Simulation summary

| Formula | Symmetry | Functional | Result | observed |
|---|---|---|---|---|
| Sr₈Mg₂In | Imm2, no. 44 | r²SCAN | field gradient Vzz (Mg) -0.48 ×10²¹ V/m²; field gradient's asymmetry (Mg) 0.29; quadrupole coupling size (Mg) 2.30 MHz; highest NQR line (Mg) 0.680 MHz; field gradient Vzz (In) -6.62 ×10²¹ V/m²; field gradient's asymmetry (In) 0.12 | - |
| Ni₂CoFe₃(PO₄)₆ | R3, no. 146 | r²SCAN+U | field gradient Vzz (Co) -21.1 ×10²¹ V/m²; field gradient's asymmetry (Co) 0.00; quadrupole coupling size (Co) 214 MHz; highest NQR line (Co) 45.8 MHz | - |
| VMnFe₄ | P2/c, no. 13 | r²SCAN | field gradient Vzz (V) 1.65 ×10²¹ V/m²; field gradient's asymmetry (V) 0.12; quadrupole coupling size (V) 2.07 MHz; highest NQR line (V) 0.443 MHz; field gradient Vzz (Mn) 0.84 ×10²¹ V/m²; field gradient's asymmetry (Mn) 0.24 | - |
| Ca₂RhAu | P4/mmm, no. 123 | r²SCAN | field gradient Vzz (Ca) -1.24 ×10²¹ V/m²; field gradient's asymmetry (Ca) 0.30; quadrupole coupling size (Ca) 1.22 MHz; highest NQR line (Ca) 0.260 MHz; field gradient Vzz (Rh) -3.33 ×10²¹ V/m²; field gradient's asymmetry (Rh) 0.00 | - |
| CaAu₂Sb | Pmmm, no. 47 | r²SCAN | field gradient Vzz (Ca) -1.03 ×10²¹ V/m²; field gradient's asymmetry (Ca) 0.05; quadrupole coupling size (Ca) 1.01 MHz; highest NQR line (Ca) 0.217 MHz; field gradient Vzz (Sb) -17.0 ×10²¹ V/m²; field gradient's asymmetry (Sb) 0.62 | - |
| BPSe₄ | I222, no. 23 | r²SCAN+rVV10 | field gradient Vzz (B) 0.069 ×10²¹ V/m²; field gradient's asymmetry (B) 0.98; quadrupole coupling size (B) 0.068 MHz; highest NQR line (B) 0.039 MHz; field gradient Vzz (P) 0.193 ×10²¹ V/m²; field gradient's asymmetry (P) 0.57 | - |
| AgMnP₂S₆ | C2, no. 5 | r²SCAN+rVV10 | field gradient Vzz (Ag) -1.82 ×10²¹ V/m²; field gradient's asymmetry (Ag) 0.29; field gradient Vzz (Mn) 1.88 ×10²¹ V/m²; field gradient's asymmetry (Mn) 0.55; quadrupole coupling size (Mn) 15.0 MHz; highest NQR line (Mn) 4.29 MHz | - |
| Hf2Ru3Al | P4/mmm | r²SCAN | field gradient Vzz (Hf) 1.28 ×10²¹ V/m²; field gradient's asymmetry (Hf) 0.00; quadrupole coupling size (Hf) 104 MHz; highest NQR line (Hf) 22.4 MHz; field gradient Vzz (Al) -0.98 ×10²¹ V/m²; field gradient's asymmetry (Al) 0.00 | - |
| La₂MgCo₉ | R3m, no. 160 | r²SCAN | field gradient Vzz (Mg) -0.05 ×10²¹ V/m²; field gradient's asymmetry (Mg) 0.00; quadrupole coupling size (Mg) 0.217 MHz; highest NQR line (Mg) 0.065 MHz | - |
| Ba₂CdCl₆ | P2₁/c, no. 14 | r²SCAN+rVV10 | field gradient Vzz (Ba) 4.07 ×10²¹ V/m²; field gradient's asymmetry (Ba) 0.77; quadrupole coupling size (Ba) 23.2 MHz; highest NQR line (Ba) 12.7 MHz; field gradient Vzz (Cd) 4.94 ×10²¹ V/m²; field gradient's asymmetry (Cd) 0.82 | - |
| Li₂PdP₂O₇ | Imma, no. 74 | r²SCAN | field gradient Vzz (Li) 0.181 ×10²¹ V/m²; field gradient's asymmetry (Li) 0.39; quadrupole coupling size (Li) 0.175 MHz; highest NQR line (Li) 0.090 MHz; field gradient Vzz (P) 4.82 ×10²¹ V/m²; field gradient's asymmetry (P) 0.66 | - |
| Na₂RhF₆ | P4₂/mnm, no. 136 | r²SCAN | field gradient Vzz (Na) 0.49 ×10²¹ V/m²; field gradient's asymmetry (Na) 0.94; quadrupole coupling size (Na) 1.22 MHz; highest NQR line (Na) 0.696 MHz; field gradient Vzz (Rh) -22.7 ×10²¹ V/m²; field gradient's asymmetry (Rh) 0.01 | - |
| V₁₂GaSi₃ | Pmmm, no. 47 | r²SCAN | field gradient Vzz (Ga) -0.85 ×10²¹ V/m²; field gradient's asymmetry (Ga) 0.99; quadrupole coupling size (Ga) 3.52 MHz; highest NQR line (Ga) 2.03 MHz | - |
| BiFePtO₆ | P3̄1c, no. 163 | r²SCAN+U | field gradient Vzz (O) -13.4 ×10²¹ V/m²; field gradient's asymmetry (O) 0.75; quadrupole coupling size (O) 8.28 MHz; highest NQR line (O) 2.28 MHz | - |
| BaBe₂SnCl₈ | R3̄, no. 148 | r²SCAN+rVV10 | field gradient Vzz (Ba) -4.04 ×10²¹ V/m²; field gradient's asymmetry (Ba) 0.00; quadrupole coupling size (Ba) 23.0 MHz; highest NQR line (Ba) 11.5 MHz; field gradient Vzz (Be) -0.079 ×10²¹ V/m²; field gradient's asymmetry (Be) 0.00 | - |
| PdTeSe | P3m1, no. 156 | r²SCAN+rVV10 | field gradient Vzz (Te) 4.99 ×10²¹ V/m²; field gradient's asymmetry (Te) 0.00; field gradient Vzz (Se) 7.36 ×10²¹ V/m²; field gradient's asymmetry (Se) 0.00 | - |
| Mg₂PdGa₃ | Pmm2, no. 25 | r²SCAN | field gradient Vzz (Pd) 3.12 ×10²¹ V/m²; field gradient's asymmetry (Pd) 0.13; quadrupole coupling size (Pd) 49.8 MHz; highest NQR line (Pd) 14.9 MHz | - |
| CaHf₄Ir₅ | P4/mmm, no. 123 | r²SCAN | field gradient Vzz (Ca) -2.79 ×10²¹ V/m²; field gradient's asymmetry (Ca) 0.00; quadrupole coupling size (Ca) 2.75 MHz; highest NQR line (Ca) 0.590 MHz | - |
| Ti3SnO8 | Immm | r²SCAN | field gradient Vzz (Sn) 3.62 ×10²¹ V/m²; field gradient's asymmetry (Sn) 0.67 | - |
| La₆GeSe₂S₃ | C2/m, no. 12 | r²SCAN+rVV10 | field gradient Vzz (Ge) 0.83 ×10²¹ V/m²; field gradient's asymmetry (Ge) 0.44; quadrupole coupling size (Ge) 3.92 MHz; highest NQR line (Ge) 0.643 MHz; field gradient Vzz (Se) -1.27 ×10²¹ V/m²; field gradient's asymmetry (Se) 0.57 | - |
| Sc4AgIn | C2/m | r²SCAN | field gradient Vzz (Ag) -7.23 ×10²¹ V/m²; field gradient's asymmetry (Ag) 0.62; field gradient Vzz (In) 6.65 ×10²¹ V/m²; field gradient's asymmetry (In) 0.30; quadrupole coupling size (In) 124 MHz; highest NQR line (In) 20.5 MHz | - |
| YMo₂SiC | Cmcm, no. 63 | r²SCAN | field gradient Vzz (Y) 0.91 ×10²¹ V/m²; field gradient's asymmetry (Y) 0.69; field gradient Vzz (Mo) 9.25 ×10²¹ V/m²; field gradient's asymmetry (Mo) 0.65; quadrupole coupling size (Mo) 4.92 MHz; highest NQR line (Mo) 1.38 MHz | - |
| LiCu(SO4)F | C2/c | r²SCAN+U | field gradient Vzz (F) 7.93 ×10²¹ V/m²; field gradient's asymmetry (F) 0.38 | - |
| Rb₄PdAs₂S₈ | P1̄, no. 2 | r²SCAN+rVV10 | field gradient Vzz (As) 5.89 ×10²¹ V/m²; field gradient's asymmetry (As) 0.94; quadrupole coupling size (As) 44.3 MHz; highest NQR line (As) 25.2 MHz | - |
| C₂₈H₃₂CdN₂O₄P₂S₄ | P1̄, no. 2 | r²SCAN+rVV10 | field gradient Vzz (N) -7.65 ×10²¹ V/m²; field gradient's asymmetry (N) 0.27; quadrupole coupling size (N) 3.78 MHz; highest NQR line (N) 3.09 MHz; field gradient Vzz (Cd) 3.12 ×10²¹ V/m²; field gradient's asymmetry (Cd) 0.35 | - |
| V6CrAl | Amm2 | r²SCAN | field gradient Vzz (Cr) -1.78 ×10²¹ V/m²; field gradient's asymmetry (Cr) 0.20; quadrupole coupling size (Cr) 6.47 MHz; highest NQR line (Cr) 3.25 MHz; field gradient Vzz (Al) 0.46 ×10²¹ V/m²; field gradient's asymmetry (Al) 0.91 | - |
| YPdZn | C2/m | r²SCAN | field gradient Vzz (Y) -0.60 ×10²¹ V/m²; field gradient's asymmetry (Y) 0.94; field gradient Vzz (Pd) 10.8 ×10²¹ V/m²; field gradient's asymmetry (Pd) 0.18; quadrupole coupling size (Pd) 172 MHz; highest NQR line (Pd) 51.3 MHz | - |
| GdLuS₃ | Cmcm, no. 63 | r²SCAN | field gradient Vzz (Gd) -10.6 ×10²¹ V/m²; field gradient's asymmetry (Gd) 0.93; quadrupole coupling size (Gd) 326 MHz; highest NQR line (Gd) 185 MHz; field gradient Vzz (Lu) -7.04 ×10²¹ V/m²; field gradient's asymmetry (Lu) 0.29 | - |
| Ga | Cmce | r²SCAN | field gradient Vzz (Ga) -4.77 ×10²¹ V/m²; field gradient's asymmetry (Ga) 0.09; quadrupole coupling size (Ga) 19.7 MHz; highest NQR line (Ga) 9.88 MHz | field gradient asymmetry = 0.171 (for Ga, at 285 K, by nuclear quadrupole resonance), quadrupole coupling = 21.648 MHz (for Ga, for ⁶⁹Ga, at 285 K, by nuclear quadrupole resonance) |
| Na₂Cr₂TiTe₆ | C2/m, no. 12 | r²SCAN+rVV10 | field gradient Vzz (Na) -0.20 ×10²¹ V/m²; field gradient's asymmetry (Na) 0.08; quadrupole coupling size (Na) 0.511 MHz; highest NQR line (Na) 0.256 MHz; field gradient Vzz (Cr) 0.43 ×10²¹ V/m²; field gradient's asymmetry (Cr) 0.80 | - |
| Y₂VRu₃ | P6₃/mmc, no. 194 | r²SCAN | field gradient Vzz (Ru) 13.1 ×10²¹ V/m²; field gradient's asymmetry (Ru) 0.06; quadrupole coupling size (Ru) 146 MHz; highest NQR line (Ru) 43.7 MHz | - |
| Cs₃Rb₂KAs₂ | P3m1, no. 156 | r²SCAN+rVV10 | field gradient Vzz (K) -1.70 ×10²¹ V/m²; field gradient's asymmetry (K) 0.00; quadrupole coupling size (K) 2.48 MHz; highest NQR line (K) 1.24 MHz | - |